First-principles data

compound & symmetry & case & measured & theory & remark & result \\
\hline
Cu$_5$Pt$_3$ & P4mm, tetragonal & - & - & DFT-PBEsol & - & formation energy per atom -0.08 eV/atom \\
Fe$_4$O$_{13}$Sb$_5$ & P$\bar{1}$, triclinic & - & - & DFT-HSE06 & not the ground state & largest local spin magnetic moment μ$_{spin}$ 4.186 μ_B \\
AgAu$_6$In$_2$ & C2/m, monoclinic & - & - & DFT (LDA) & - & electronic DOS in a window of about ±0.2 eV centered on the Fermi energy 0.312 states/eV per atom \\
Al$_2$AsGaP$_2$ & I4mm, tetragonal & biaxially strained by +1.5% in the (110) plane & - & MS-PBEl & - & mean in-plane stress (negative in compression) 2.628 GPa \\
OsP$_4$ & C222$_1$, orthorhombic & - & - & DFT-PBEsol & doubtful & mean clamped-ion dielectric constant 18.15; orientationally averaged refractive index in the long-wavelength limit 4.260 \\
C10H12O8 & P-1 & at 2 GPa & C10H12O8 (P-1) at ambient pressure: volume 9.75 Å³/atom (110 K, diffraction) & PET-OMAD-S+D3(BJ) (machine-learned potential) & - & cell volume per atom 8.4 Å³ per atom \\
AgNiSr$_2$ & P6$_3$/mmc, hexagonal & - & - & DFT-r2SCAN & doubtful: two programs disagree under PBEsol & unit-cell edge length c 15.66 angstrom \\
Al$_2$Ga$_3$InN$_6$ & C222, orthorhombic & biaxially strained by -1% in the (001) plane & - & evGW0@PBEsol & - & calculated E$_g$ 3.03 eV \\
Ba$_2$O$_6$YZr & C2/m, monoclinic & biaxially strained by +1.5% in the (010) plane & - & DFT-r2SCAN & - & a-axis lattice constant 10.68 angstrom; unit-cell edge length b 5.999 angstrom; unit-cell edge length c 6.201 angstrom; density 5.649 g/cm3; ⟨d$_{NN}$⟩ 2.256 angstrom; d$_{min}$(Zr–first shell) 2.100 angstrom \\
GaV3C & Cmcm, no. 63 & at a pressure of 1.5 GPa & - & DFT-r2SCAN & - & R at 589 nm 52.50 %; index of refraction n for 589 nm light 3.418; extinction coefficient k at 589 nm 3.044; index of refraction n for 193 nm light 1.944; extinction coefficient k at 193 nm 2.336 \\
CrZrN2 & C2/m & spins up-up-down & - & WC & - & magnetic moment per atom 0.21 μB per atom \\
SrPd2Si2 & P4/nmm & +3.38% shear strain between [001] and [110] & - & DFT-r2SCAN & - & ⟨d$_{NN}$⟩ 2.617 angstrom; d$_{min}$(Sr–first shell) 3.235 angstrom; distance from strontium to the furthest atom in its first coordination sphere 3.792 angstrom \\